First-principles data

We ran r2SCAN meta-GGA on CoFe₂TeSe₂ in Pmmn and found that its energy of formation is -0.3 eV/atom.
When a (112̄3)-oriented surface of Cd₅Te₄S in R3m is calculated with r2SCAN+rVV10, the surface energy is 0.4 J/m2.
We ran r2SCAN+rVV10 on ZnMoN₂ in P6₃mc and found that its energy of formation is -0.5 eV/atom.
We ran r2SCAN+rVV10, from the optical spectrum on Bi2O4F in C2/c and found that its plasma energy of the free electrons is 2.49 eV.
We ran r2SCAN+rVV10 on Li₂MgB₂ in R3̄m and found that its density is 1.47 g/cm³, its energy above competing phases is 50 meV/atom, its cohesive energy is 3.67 eV/atom and its states at Fermi level is 0.21 per eV per atom.
When β-PtO₂ in Pnnm is calculated with r2SCAN with the gap of HSE06, with independent particles, the film's extinction coefficient k at 365 nm is 1.02 and the film's refractive index n at 365 nm is 2.67.
We ran r2SCAN meta-GGA on pyrochlore Tb₂Hf₂O₇ and found that its bulk modulus is 186 GPa.
We ran r2SCAN meta-GGA on YRuBe₂B₂ in Pbam and found that its shear modulus is 118 GPa and its Young's modulus is 288 GPa.
When Cd2GaC in P-31m is calculated with r2SCAN meta-GGA, the volume is 19 Å³/atom.
We ran r2SCAN meta-GGA on HfTiTaNbCN₃ in Pmmm and found that its volume is 11 Å³/atom.
When Li₃Nb₃MoRu₄Ge₄ in R3m (temperature: 300) is calculated with Boltzmann equation in r2SCAN, the mean lattice thermal conductivity in r2SCAN at 300 K is 18.7 W/(m K), the lattice thermal conductivity in its worst direction at 300 K by the Boltzmann equation in r2SCAN is 15.25 W/(m K), the ratio of the best direction's lattice thermal conductivity to the worst's at 300 K by the Boltzmann equation in r2SCAN is 1.34, the mean width of the phonons, as a share of their frequency, at 300 K by the Boltzmann equation in r2SCAN is 0.34 % and the share of the lattice thermal conductivity that is tunnelling between modes at 300 K by the Boltzmann equation in r2SCAN is 1.24 %.
We ran r2SCAN, from the optical spectrum on Sc₁₉Zr₈N₂₆ in Fm3̄m and found that its plasma energy of the free electrons is 4.37 eV.
When Al₂WSiON₄ in P3m1 is calculated with HSE06 hybrid DFT, the calculated least direct gap is 3.14 eV.
We ran the Boltzmann equation for a metal (on r2SCAN's electron-phonon coupling, with PBEsol's spin-orbit correction) on Au₃In₂Ga in Cmcm and found that its mean free path of electrons at 300 K in r2SCAN, with any correction for spin-orbit coupling is 7.4 nm, its phonon-limited resistivity at 300 K in r2SCAN, with any correction for spin-orbit coupling is 17.86 μΩ cm, its resistivity at 300 K of a square wire 8 nm wide in r2SCAN, with any correction for spin-orbit coupling is 31.3 μΩ cm, its Drude lifetime of the electrons at 300 K in r2SCAN, with any correction for spin-orbit coupling is 6.2 fs, its ratio of the highest to the lowest resistivity by direction is 1.16 and its phonon-limited resistivity at 300 K along the best direction is 16.30 μΩ cm.
When Sr₃Ti₂Si(BO₃)₆ in P1̄ is calculated with r2SCAN meta-GGA, the shear modulus is 59 GPa and the Young's modulus is 153 GPa.
When Ru₂TiGe in P4/mmm is calculated with r2SCAN meta-GGA, the shear modulus is 96 GPa and the Young's modulus is 255 GPa.
We ran r2SCAN+U on MnVO₄ in C2/m (remark: without LO-TO splitting) and found that its top optical phonon is 972 cm-1.
We ran r2SCAN meta-GGA on CuAg₂Au₃ in P4/mmm and found that its volume is 16 Å³/atom.
When cubic double perovskite Sr₂AlSbO₆ is calculated with HSE06 hybrid DFT, the calculated band gap is 4.1 eV.
We ran HSE06 hybrid DFT on GaN (temperature: 300, grain: 20) and found that its lattice thermal conductivity in its best direction at 300 K by the Boltzmann equation in HSE06 is 236.66 W/(m K), its mean lattice thermal conductivity with one isotope of each element at 300 K by the Boltzmann equation in HSE06 is 319.17 W/(m K), its share of the heat-carrying phonons' scattering that is by four-phonon collisions at 300 K by the Boltzmann equation in HSE06 is 5.6 %, its free path beyond which half of the heat is carried at 300 K by the Boltzmann equation in HSE06 is 352.3 nm, its lattice thermal conductivity along a at 300 K by the Boltzmann equation in HSE06 is 236.66 W/(m K) and its lattice thermal conductivity along b at 300 K by the Boltzmann equation in HSE06 is 236.66 W/(m K). As measured, it has a thermal conductivity of 2 W/(cm K) (single crystal, 1e+18 carriers per cm³, in the basal plane, 298 K, n-type, laser flash).
When SrNbO₂N in Ima2 is calculated with r2SCANh, the calculated band gap is 1.4 eV. When SrNbO2N (perovskite, I4/mcm) is measured, the band gap is 1.8 eV (powder, UV-vis diffuse reflectance spectroscopy).
When Cs₂NaAs₃O₉ in P2₁3 is calculated with r2SCAN meta-GGA, the volume is 19 Å³/atom.
When Al₂O₃ in P3̄m1 is calculated with r2SCAN meta-GGA, the calculated band gap is 4.2 eV. In experiments on Al2O3 (phase not stated), the band gap is 8.8 eV (direct).
We ran HSE06 hybrid DFT on Tm₃YO₆ in Ibca (remark: 4f levels left out) and found that its calculated least direct gap is 5.62 eV and its calculated band gap with spin-orbit coupling is 5.59 eV.
We ran r2SCAN+rVV10 on cubic ZrO₂ in Fm3̄m and found that its energy of formation is -3.8 eV/atom. As measured, ZrO2 (baddeleyite, P21/c) has a formation enthalpy of -1100.6 kJ/mol (298 K).
We ran r2SCAN meta-GGA on HfCo₅ in P6/mmm and found that its largest atomic moment is 1.83 μB, its magnetisation is 1.15 T, its size of the spin polarisation at Fermi level is 61 % and its lead of parallel spins over the best other order is 119 meV per magnetic atom.
We ran r2SCAN+rVV10 on Lu₂ZrS₅ in Pnma and found that its volume is 19 Å³/atom.
When CuCrS₂ in P2₁/m is calculated with r2SCAN+rVV10, the largest atomic moment is 2.65 μB, the magnetisation is 0.00 T and the lead of parallel spins over the best other order is -28 meV per magnetic atom. Measurements on CuCrS2 (R3m) find an ordered moment of 2.37 μB (for Cr, by neutron diffraction).
We ran Meep, on r2SCAN with the gap of HSE06 on Ga₂Ge₂S₇ in Cmc2₁ and found that its wire-grid extinction ratio at 193 nm is 32.5 dB and its wire-grid transmittance at 193 nm is 24 %.
We ran r2SCAN meta-GGA on V₆ReFe₃ in R3̄m and found that its bulk modulus is 181 GPa.
When PtIn in Pm-3m is calculated with G₀W₀@r2SCAN, the lifetime of electrons at 2 eV by G0W0 is 17.0 fs, the inelastic mean free path of electrons at 2 eV by G0W0 is 16.9 nm, the inelastic mean free path of electrons at 5 eV by G0W0 is 4.6 nm, the lifetime of holes at 2 eV by G0W0 is 11.3 fs and the inelastic mean free path of holes at 2 eV by G0W0 is 6.1 nm.
We ran r2SCAN meta-GGA on Y₃Ta₂NbO₁₂ in C2/c (remark: without LO-TO splitting) and found that its top optical phonon is 831 cm-1.